Within r²SCAN, SrAu2SnSe4 (space group C2221) is found to have a formation energy per atom of -0.78 eV per atom. Within r²SCAN, GdCu18In9Ga8O36 (space group P-3m1) is found to have an incompressibility of 149 GPa. KB3CN2 (space group Cmcm) was studied in HSE, where its theoretical direct band gap equals 1.22 eV. Within r²SCAN, KNb8O14 (space group P-3m1) is found to have a net spin moment of 0.00 μB/atom. Y2Zr7N10 (space group P-1) was studied in r²SCAN, where its net spin moment equals 0.00 μB/atom. When SnTe (cubic, Fm-3m) is measured, the electron affinity is 4.5 eV (298 K). A (100)-oriented surface of tin(II) telluride (space group I4/m) was studied in HSE06, as a correction to r2SCAN+rVV10, where its ionization energy (HSE06) equals 4.63 eV and its HSE06 electron affinity equals 3.78 eV. Within r²SCAN, Ba2Sr2HfZr3O12 (space group P21/c) is found to have a formation energy per atom of -3.60 eV per atom. alpha-copper(II) orthovanadate was studied in r2SCAN+U+rVV10, where its maximum local moment m_max equals 0.72 Bohr magnetons, its spontaneous magnetization equals 0.00 T and its energy change from FM to the most stable non-FM ordering equals -5 meV per magnetic atom. The (20-1) surface of Cu4Si4As4SeS3 (space group Cm) was studied in r²SCAN (remark: may be polar), where its γ_surf equals 0.72 J/m2. Within r²SCAN, TlIn11Th2(BO3)14 (space group R-3) is found to have a formation energy per atom of -2.42 eV per atom. Lu7AgGe4O20 (space group C2/c) was studied in HSE, where its theoretical energy band gap equals 2.37 eV. EuHg7Zn8Se8S8 (space group R3m) was studied in HSEsol, where its V/N equals 24.1 A^3/atom. C4H2BN (space group R3m) was studied in HSE, where its theoretical energy band gap equals 3.80 eV. Within r²SCAN, a (10-13)-oriented surface of SmZr2N3 (space group P-3m1) is found to have a work function Φ of 2.30 eV. Within r²SCAN, a (010)-oriented surface of LiBTeO5 (space group P-1) is found to have a γ_surf of 0.55 J/m2. In experiments on Si3N4 (P63), the formation enthalpy is -828 kJ/mol (powder, 298.15 K, fluorine combustion calorimetry). Within r²SCAN, silicon nitride (space group R-3) is found to have a formation energy per atom of -1.14 eV per atom. Within r²SCAN, a (211)-oriented surface of pyrochlore Y2Mn2O7 is found to have a γ_surf of 1.96 J/m2. A (210)-oriented surface of CuBS2 (space group Pna21) was studied in r2SCAN+rVV10 (remark: may be polar), where its γ_surf equals 0.69 J/m2. Mg2Ti3Pd17Au6 (space group R-3m) was studied in r²SCAN, where its formation energy per atom equals -0.46 eV per atom. Within r²SCAN, Zr32BC24N7 (space group P4/mmm) is found to have an incompressibility of 236 GPa. Y5Ni6Pd6 (space group Imm2) was studied in r²SCAN (remark: the magnetic order is undecided), where its net spin moment equals 0.04 μB/atom. Within r2SCAN+rVV10, the (111) surface of HgZn4BeTe6 (space group P-421m) (remark: may be polar) is found to have a γ_surf of 0.53 J/m2. Within r²SCAN, a neutral N vacancy in Y3N2F3 (space group R-3m) is found to have a change in net spin moment caused by a single vacancy of 0.00 Bohr magnetons. Within r²SCAN, Zr6Cu3P8 (space group Pm) is found to have a shear elastic modulus of 70 GPa and a Young's modulus E of 177 GPa. A (001)-oriented surface of TiW2B4 (space group Pmma) was studied in r²SCAN, where its work function Φ equals 4.48 eV. Within HSE, SrCa3N2F2 (space group Pmmn) is found to have a formation energy per atom of -2.01 eV per atom. BiSb4Te2 (space group R-3m) (face: (0 0 1)) was studied in r2SCAN+D4, where its proportion of the equilibrium crystal habit covered by {001} faces equals 15 %. V_{Os}^{×} in Er8Os5Cu3 (space group P4/mmm) (Os-rich) was studied in r²SCAN, where its ΔE_f equals 0.37 eV. Hf3Ti3C2N3 (space group P21/m) was studied in r²SCAN, where its incompressibility equals 223 GPa. Ba5Sn3O (space group I4/mcm) was studied in r2SCAN+rVV10, where its ρ_calc equals 5.16 g/cc, its energy above the lowest-energy combination of other phases equals 80 meV/atom, its cohesive energy (E_coh) equals 3.95 eV per atom and its DOS at the Fermi level equals 0.40 per eV per atom. V_{O}^{×} in KSr3Ir2Ta2O12 (space group Pn-3) (O-rich) was studied in r²SCAN, where its ΔE_f equals 4.37 eV. Within r2SCAN+rVV10, Ge34Sb5 (space group P-1) is found to have an energy above the lowest-energy combination of other phases of 62 meV/atom and a DOS at the Fermi level of 0.11 per eV per atom.